First-principles data

Task: estimate the GGA-PBEsol result for a sheet of SnPt2TeS2Se3.
Answer: computed smallest direct gap 1.347 eV

Task: estimate the GGA-PBEsol result for rutile-type NiF<sub>2</sub>.
Answer: lowest optical phonon at the zone centre (negative if imaginary) 67.18 cm⁻¹

Q: What does GGA-PBEsol give for Au3PdCu4Sn4 in Amm2 (-1.5% uniaxial strain along [100])?
A: The volume is 17.2 Å³ per atom.

Task: estimate the MS2 result for MnB<sub>4</sub> in Pnnm (no spin) (remark: doubtful: it includes the strain energy of another functional's geometry).
Answer: energy relative to the ferromagnetic start 121.4 meV per Mn atom

Task: estimate the GGA-PBEsol result for Cu3Au-type PdAu<sub>3</sub> (+3% uniaxial strain along [001], other dimensions held) (remark: without LO-TO splitting).
Answer: highest zone-center phonon 161 cm⁻¹

Task: estimate the DFT-LDA result for beta-NiAl (-1.6% biaxial strain in the (111) plane).
Answer: density of states within about 0.2 eV of the Fermi level 0.384 states/eV per atom, mean Fermi velocity 7.697 10⁵ m/s, energy relative to the unstrained cell 7.830 meV/atom and mean in-plane stress, positive in tension -6.902 GPa

Q: What does GGA-PBEsol give for Cd4HgTe5 in Cm?
A: The volume is 34.3 Å³ per atom.

Q: What does AM05 give for ordered Sn<sub>0.5</sub>Ge<sub>0.5</sub>O<sub>2</sub> in Cmmm (+1% uniaxial strain along [100]) (remark: without LO-TO splitting)?
A: The highest zone-center phonon is 750 cm⁻¹.

Q: What does r²SCAN give for NbSnS2Se2 in P3m1?
A: The density of states within about 0.2 eV of the Fermi level is 0.389 states/eV per atom.

Task: estimate the HSE06@PBE result for NaLiTa2O4 in P-3m1 (+0.8% biaxial strain in the (0001) plane).
Answer: computed smallest direct gap 2.252 eV

Task: estimate the DFT-LDA result for pyrochlore Y<sub>2</sub>Hf<sub>2</sub>O<sub>7</sub>.
Answer: volume 12.5 Å³ per atom

Task: estimate the SevenNet-l3i5 (machine-learned potential) result for Co2Ni2GeSi3 in Pm (remark: doubtful: it relaxed to a cell whose proportions differ from the given one's by over 8%).
Answer: formation energy -0.47 eV per atom

Q: What does PBE0 give for TiSi<sub>3</sub>O<sub>8</sub> in R-3m (R3m order with 12% unlike pairs)?
A: The computed band gap is 5.47 eV.

Q: What does AM05 give for ordered Si<sub>0.5</sub>Ge<sub>0.5</sub> in Pmma?
A: The computed band gap is 0.33 eV.
In the lab, Si0.5Ge0.5 (alloy, amorphous) shows an optical gap of 1.43 eV (film, hydrogenated a-Si,Ge:H, about 50 at.% Ge, magnetron sputtered, Tauc plot).

Task: estimate the RPBE result for Sn2ZrTiO6 in Amm2.
Answer: formation energy -2.27 eV per atom

Q: What does r²SCAN give for Hf4ZrN5 in I4/mmm (+1% biaxial strain in the (001) plane)?
A: The volume is 11.8 Å³ per atom.

Q: What does HSE06@PBE give for beta-Ge<sub>3</sub>N<sub>4</sub>?
A: The computed smallest direct gap is 3.635 eV.

Q: What does PBE+U give for LiNi<sub>3</sub>F<sub>7</sub> in C2/c?
A: The volume is 11.6 Å³ per atom.

Q: What does GGA-PBE give for InCu<sub>3</sub>O<sub>2</sub> in P2 (+2.4% uniaxial strain along [100])?
A: The lattice constant b is 4.350 Å, the lattice constant c is 9.565 Å, the density is 5.781 g/cm³, the mean distance to the nearest neighbour is 1.942 Å and the mean transverse strain is -1.209 %.

Task: estimate the PET-OMat-S (machine-learned potential) result for In2PSb in P3m1 (remark: without LO-TO splitting).
Answer: highest zone-center phonon 275 cm⁻¹

Q: What does GGA-PBE give for V2CSi in R-3m?
A: The density of states within about 0.2 eV of the Fermi level is 0.960 states/eV per atom and the mean Fermi velocity is 2.866 10⁵ m/s.

Task: estimate the GLLB-SC result for K2AgBi in Cmcm (+1.5% uniaxial strain along [100], other dimensions held) (remark: doubtful).
Answer: hole mass (harmonic mean over directions) 1.694 m_e

Task: estimate the PW91 result for rock-salt SnSe in Fm-3m.
Answer: volume 27.6 Å³ per atom
In the lab, it shows a volume of 27.27 Å³/atom (diffraction).

Q: What does PBE0 give for TiSi<sub>2</sub>O<sub>6</sub> in C222 (C222 order with 33% unlike pairs)?
A: The computed band gap is 6.32 eV.

Q: What does rVV10 give for Sn<sub>4</sub>S<sub>2</sub>TeSe in Pm (+2.4% biaxial strain in the (001) plane, other dimensions held)?
A: The hole mass (harmonic mean over directions) is 1.315 m_e, the energy relative to the unstrained cell is 7.362 meV/atom and the mean in-plane stress, positive in tension is 1.572 GPa.

Task: estimate the GGA-PBE result for In<sub>2</sub>GaAlSe<sub>6</sub> in R3 (remark: doubtful).
Answer: density of states within about 0.2 eV of the Fermi level 0.018 states/eV per atom

Q: What does DFT-LDA give for TlCd in P4/mmm?
A: The resistivity times mean free path, ρλ (along c) is 7.502 10⁻¹⁶ Ω m².

Task: estimate the MEAM (force field) result for MnFe<sub>2</sub> in Cmme (remark: without LO-TO splitting).
Answer: highest zone-center phonon 270 cm⁻¹

Task: estimate the DFT-LDA result for In<sub>2</sub>GaAlO<sub>6</sub> in P-6m2 (-3% uniaxial strain along [11-20]).
Answer: energy relative to the unstrained cell 6.559 meV/atom and uniaxial stress, positive in tension -6.518 GPa

Q: What does GGA-PBEsol give for Pb<sub>2</sub>SnSe<sub>3</sub> in I4/mmm (at 2 GPa)?
A: The volume is 26.8 Å³ per atom.

Task: estimate the LAK result for HfZr<sub>2</sub>TiN<sub>4</sub> in P2/m (+3.6% biaxial strain in the (001) plane).
Answer: density of states within about 0.2 eV of the Fermi level 0.371 states/eV per atom

Task: estimate the r²SCAN result for Ga3ScO6 in R-3 (R-3 order with 50% unlike pairs).
Answer: volume 10.1 Å³ per atom